First-principles data

We ran r2SCAN+D3(BJ) on PtNbSe4 (space group P2/m, monoclinic) and found that its mean atomic volume is 22.5 Å³/atom.
We ran rigid-ion Morse (force field) on ilmenite-type ZnGeO3 (space group R-3, rhombohedral) and found that its mean atomic volume is 9.7 Å³/atom.
When BaRh2GeAs (space group I4mm) (-1.5% biaxial strain in the (001) plane) is calculated with vdW-DF2, the mean atomic volume is 23.6 Å³/atom.
We ran DFT (PBEsol) on CdZn5Se6 (space group P3m1, trigonal) and found that its mean atomic volume is 23.3 Å³/atom.
We ran DFT-LDA on PbGeS2 (space group R-3m, rhombohedral) and found that its mean atomic volume is 21.6 Å³/atom.
We ran PBEsol+SOC on SnSi3 (space group P-4m2) (at 1 GPa) and found that its mean atomic volume is 23.0 Å³/atom.
We ran DFT (PBEsol) on Ge3Pb2C3 (space group Fmm2) and found that its mean atomic volume is 17.3 Å³/atom.
When Rh4ZnGe2 (space group P4/mmm, tetragonal) is calculated with PET-OMat-S (machine-learned potential), the mean atomic volume is 14.7 Å³/atom.
We ran HSE06 hybrid DFT on Pb4HgS2Se3 (space group R3m) and found that its mean atomic volume is 35.6 Å³/atom.
We ran DFT-LDA on Ge5S2Se2Te (space group R3m, rhombohedral) and found that its mean atomic volume is 21.3 Å³/atom.
We ran DFT (PBEsol) on Cr2PtAu5 (space group I4/mmm, tetragonal) and found that its mean atomic volume is 16.1 Å³/atom.
We ran r2SCAN meta-GGA on Al3TaO7 (space group C222_1, orthorhombic) and found that its mean atomic volume is 10.0 Å³/atom.
We ran DFT (PBEsol) on Ca3Hf2PbO9 (space group P-3m1, trigonal) and found that its mean atomic volume is 14.1 Å³/atom.
We ran PET-MAD-S 1.6 (machine-learned potential) on YHfP2 (space group R-3m) and found that its mean atomic volume is 20.1 Å³/atom.
We ran r2SCAN meta-GGA on layered LiNbO2 (+0.8% equibiaxial strain in (11-20)) and found that its mean atomic volume is 9.6 Å³/atom. Experiment gives unstrained LiNbO2 (P63/mmc) a volume of 9.66 Å³/atom (diffraction).
When Sb3Ga2N4As (space group R3m) is calculated with SevenNet-l3i5 (machine-learned potential), the mean atomic volume is 19.9 Å³/atom.
When CuAu-ordered InGaSb2 is calculated with BLYP, the mean atomic volume is 35.6 Å³/atom.
When SrCaSb4 (space group P-1) (+0.5% biaxial strain in the (001) plane) is calculated with r2SCAN+rVV10, the mean atomic volume is 30.5 Å³/atom.
When FrPtH (space group Cmcm, orthorhombic) is calculated with BEEF-vdW, the mean atomic volume is 29.2 Å³/atom.
When Cs4KNaAt6 (space group C2/m, monoclinic) is calculated with DFT (PBEsol), the mean atomic volume is 52.5 Å³/atom.
When ceria (CeO2) (-4.5% equibiaxial strain in (110)) is calculated with revTPSS, the mean atomic volume is 12.8 Å³/atom. In the lab, unstrained CeO2 (Fm-3m) shows a volume of 13.20 Å³/atom (diffraction).
We ran HSE06 hybrid DFT on PdCu2Sn4 (space group R-3m, rhombohedral) and found that its mean atomic volume is 20.6 Å³/atom.
We ran r2SCAN meta-GGA on AlBAsSb (space group Pmm2, orthorhombic) (-1% equibiaxial strain in (001)) and found that its mean atomic volume is 20.6 Å³/atom.
We ran r2SCAN+SOC on MgCd2PbSSe3 (space group Pm, monoclinic) and found that its mean atomic volume is 28.6 Å³/atom.
We ran WC on Pt2Ni2GeSi (space group P4mm) and found that its mean atomic volume is 13.2 Å³/atom.
When TaTiC2 (space group Pmmn, orthorhombic) is calculated with r2SCAN meta-GGA, the mean atomic volume is 10.7 Å³/atom.
When La3Hg2 (space group I4/mmm, tetragonal) is calculated with HSE06 hybrid DFT, the mean atomic volume is 31.6 Å³/atom.
We ran SevenNet-0 (machine-learned potential) on NbMo (space group Amm2) and found that its mean atomic volume is 17.0 Å³/atom.
We ran r2SCAN meta-GGA on MnNi3S4 (space group P-43m, cubic) and found that its mean atomic volume is 16.7 Å³/atom.
When Ti2InAl3 (space group Cmmm, orthorhombic) is calculated with r2SCAN meta-GGA, the mean atomic volume is 16.9 Å³/atom.
When Pb2CdSn2S5 (space group R-3m) (-1.5% biaxial strain in the (0001) plane) is calculated with r2SCAN+rVV10, the mean atomic volume is 23.8 Å³/atom.
When RbLuTe2 (space group R-3m) is calculated with DFT (PBEsol), the mean atomic volume is 34.8 Å³/atom.